Simulation summary

[PBEsol] K2Mn(SO4)2·2H2O (space group P-1, #2): volume = 11.8 Å³/atom [lab value: volume = 11.94 Å³/atom (diffraction)]
[optB86b-vdW] Cs2HgSe2 (space group Pbam, #55): volume = 40.0 Å³/atom [lab value: volume = 39.83 Å³/atom (100 K, diffraction)]